DFT results

r²SCAN run on GaP (remark: doubtful: it includes the strain energy of another functional's geometry) finished: enthalpy of formation = -0.5 eV per atom; vs experiment: formation enthalpy -101 kJ/mol, or -0.523 eV/atom
PBE+D3 run on MgCd₂Zn₂Te₅ in Imm2, #44 (remark: doubtful: it includes the strain energy of another functional's geometry) finished: enthalpy of formation = -0.4 eV per atom
PBEsol run on Sc5InN6 in P-3m1, Zr substituting for Sc (site 3 of 3), 1 in 15 finished: lattice parameter a = 3.193 Å, lattice parameter c = 15.56 Å, doped-site bond distance d_avg, averaged over the 6 nearest neighbours = 2.235 Å, relative change in volume per atom = 0.208 %
PBE run on TiW in Cmmm, #65 finished: D(E) averaged from about 0.2 eV below to about 0.2 eV above E_F = 1.339 states/eV per atom, avg. Fermi velocity v_F = 4.236 10⁵ m/s
PBEsol run on Ti2NbMoN4 in P-3m1, Sb substituting for Mo, 1 in 4 finished: ΔE_sub = 5.1 eV
r²SCAN run on tetragonal rutile VO₂, (001) surface plane, 5.6 Å thin film finished: electron work function = 5.0 eV; vs experiment: VO2 (P21/c): work function 4.81 eV
PBE run on B2 FeCo, (110) surface plane, 8.0 Å thin film finished: avg. NN distance r_NN = 2.418 Å, separation of the film's two opposite outermost atomic planes = 6.097 Å, smallest interatomic separation = 2.367 Å
MACE-MPA-0 (machine-learned potential) run on Cd₂SnGeO₆ in R3, #146 finished: compression modulus = 153 GPa
HSE06@PBE run on Ga₂S₃ in R3̄, #148, (112̄0) surface plane, 6.2 Å thin film (remark: doubtful: the cells may differ in a second way, such as a distortion that only some of them made, so their differences needn't come from the stated change) finished: ionization potential (IP) = 7.2 eV
r²SCAN run on NaAlSi in P4/nmm, neutral H interstitial, 24-atom cell (remark: doubtful: the average over energy may be far from the value at the Fermi level itself, and can even change the other way) finished: D(E) averaged from about 0.4 eV below to about 0.4 eV above E_F = 0.139 states/eV per atom
PBE run on cubic Na₃SbSe₄ in I4̄3m, #217 finished: density = 3.883 g/cm3, avg. NN distance r_NN = 2.739 Å, lattice parameter a = 7.567 Å, average nearest-neighbor distance for selenium atoms = 2.518 Å; vs experiment: a = 7.501 Å (cubic, synchrotron powder XRD)
LDA run on ThCr2Si2-type YIr₂Si₂, (100) surface plane, 10.0 Å thin film finished: D(E) averaged from about 0.2 eV below to about 0.2 eV above E_F = 0.541 states/eV per atom
HSE06@PBE run on CdSnMoO6 in P312, (11-20) surface, 10.7 Å film finished: theoretical bandgap energy = 3.8 eV
r²SCAN0 run on LiO in P6̄2m, #189 finished: theoretical maximum gap around the Fermi energy = 5.394 eV, theoretical HOMO-LUMO gap = 5.394 eV; vs experiment: LiO (P63/mmc): optical gap 3.0 eV (powder, 295 K, UV/Vis diffuse reflectance)
r²SCAN run on Li₂NbBiO₆ in R3̄, #148, (112̄0) surface plane, 10.4 Å thin film finished: ionization potential (IP) = 7.4 eV
PBE run on anti-ThCr2Si2-type La₂BiO₂, (101) surface plane, 3.9 Å thin film finished: electron work function = 2.8 eV